crystal  symmetry  case  measured  theory  remark  result
Hf3N4  Fd-3m, no. 227  -  -  DFT (r2SCAN)  -  average electron effective mass 0.29 m_0
ordered Zr0.5Ti0.5O2(001) surface  I41/a, no. 88  slab thickness = 7.8 Å  -  DFT (PBEsol)  -  surface energy 1.05 J m-2
Ti2ZrCN2(110) surface  I4mm, no. 107  slab thickness = 6.6 Å  -  DFT (r2SCAN)  -  density of states within about 0.2 eV of the Fermi energy 0.285 states/eV per atom
ordered Zr0.5Ti0.5Si(010) surface  P21/m, no. 11  slab thickness = 7.3 Å  -  revPBE  doubtful: it includes the strain energy of another functional's geometry  surface energy 1.69 J m-2
4H-SnS2  -  atomically thin sheet, 2 layers thick  -  PBE+D3(BJ)  -  average electron effective mass 0.38 m_0
TiNbO4(100) surface  Cmmm, no. 65  slab thickness = 13.4 Å  -  DFT (LDA)  doubtful: it includes the strain energy of another functional's geometry  surface energy 1.00 J m-2
ordered Mg0.25Zn0.75O  Pmm2, no. 25  neutral magnesium-site vacancy, (001)-oriented, in-plane biaxial strain of -1%, supercell size 32 atoms  -  DFT (PBEsol)  -  mean radial shift ⟨Δr⟩ of the defect's first neighbours (negative if inward) 0.188 Å; largest displacement magnitude among host-lattice atoms 0.198 Å
Sn2Si4C5Ge  Pm  -  -  DFT (PBE)  -  cell volume per atom 13.9 Å^3/atom
ordered HgTe0.5Se0.5  P-4m2, no. 115  -  -  hybrid DFT (HSE06)  -  computed E_g 0.00 eV
Fe3CoNi8  Pmmm, no. 47  aluminum-for-nickel substitution (site 2 of 5), 6.25% Al substitution  -  DFT (PBEsol)  -  a 3.501 Å; unit-cell parameter b 3.546 Å; cell length c 10.34 Å; doped-site bond distance d_avg, averaged over the 12 nearest neighbours 2.487 Å; relative change in mean atomic volume 1.154 %
TaNbW2S8  Pmm2  Bi substituting for W (site 2 of 2), 1 in 4  -  PET-OMat-S (machine-learned potential)  doubtful: it includes the strain energy of another functional's geometry  ΔE_sub 5.12 eV
NiSi  Pmmn, no. 59  -  a = 3.021 Å (synchrotron powder XRD, on the paper's own axes)  DFT (r2SCAN)  -  a 2.953 Å; unit-cell parameter b 3.282 Å; cell length c 4.671 Å
BaN2  C2/c  (010) surface, 6.5 Å film  -  DFT (r2SCAN)  -  density of states within about 0.2 eV of the Fermi energy 0.555 states/eV per atom
In3Al3SbP2As3  P31m, no. 157  -  -  DFT (PBEsol)  -  bulk modulus 64 GPa
LiTi2O4(010) surface  Imm2, no. 44  slab thickness = 10.0 Å  -  r2SCAN+D3(BJ)  doubtful: it includes the strain energy of another functional's geometry  surface energy 1.08 J m-2
CdSnSb2  R3m  Ga substituting for Cd, 1 in 7  -  DFT (PBEsol)  -  density of states within about 0.4 eV of the Fermi energy 0.216 states/eV per atom
Ca2AsCl  P3m1  Se substituting for Cl, 1 in 9  -  DFT (r2SCAN)  -  ΔE_sub 1.82 eV
ZnAlInSe4  I-4, no. 82  neutral indium antisite on the aluminum site, 35-atom cell, μ_i = μ_i(pure element)  -  DFT (PBE)  -  E_f 0.86 eV
ordered Hf0.2Ti0.8N  R-3m, no. 166  -  -  DFT (r2SCAN)  -  density of states within about 0.4 eV of the Fermi energy 0.399 states/eV per atom
HfSnN2Cl2  -  atomically thin sheet  -  hybrid DFT (HSE06)  -  E_vac − E_VBM 7.81 eV
Sr2N  R-3m, no. 166  -  -  DFT (PBE)  -  density of states within about 0.2 eV of the Fermi energy 0.329 states/eV per atom; average electron speed at the Fermi level 4.603 10⁵ m/s
SrCdZnAs2(11-20) surface  P3m1, no. 156  slab thickness = 8.6 Å  -  DFT (LDA)  -  conduction band minimum below the vacuum level 3.68 eV
Janus SnSSe  P3m1, no. 156  -  -  DFT (r2SCAN)  -  computed minimum direct band gap 1.642 eV
LiSr2Ge3(010) surface  Pnnm, no. 58  slab thickness = 17.6 Å  -  DFT (r2SCAN)  -  density of states within about 0.2 eV of the Fermi energy 0.178 states/eV per atom